[rSCAN] NiClI, 2D sheet, in-plane εxx = εyy = +2.4% (remark: doubtful): magnetic moment per atom = 0.7 μB/atom
[PBE+D3(BJ)] monoclinic Hf2SSe2Te [Cm, No. 8], +2.4% strain applied along the [001] axis: mean atomic volume = 25 Å³ per atom
[HSE06@PBE] monoclinic Lu2Si2O7 [C2/m, No. 12], (001) biaxial strain, ε = +1%: calculated direct band gap = 6.513 eV [expt.: unstrained Lu2Si2O7 (C2/m): optical gap 7.15 eV (10 K, exciton peak in synchrotron VUV luminescence excitation)]
[DFT (r2SCAN)] Sr2SnZrO6 [P4/mmm]: calculated bandgap = 3.4 eV
[PET-OMat-S (machine-learned potential)] copper tungsten sulfide Cu2WS4, 2D sheet, in-plane εxx = εyy = +2% (remark: without LO-TO splitting): ω_max(Γ) = 442 cm^-1
[rigid-ion Morse (force field)] BaSrTi2O6 [Pm], +1.5% uniaxial strain along [010] (remark: doubtful): strain energy Es = 1.233 meV per atom, uniaxial stress σ (positive in tension) = 2.090 GPa
[DFT (PBEsol)] MoAg [Cmmm] (remark: doubtful: it includes the strain energy of another functional's geometry): enthalpy of formation = 0.5 eV per atom
[SevenNet-0 (machine-learned potential)] tetragonal hafnium zirconium oxide HfZrO4 [P-4m2, No. 115]: enthalpy of formation = -3.4 eV per atom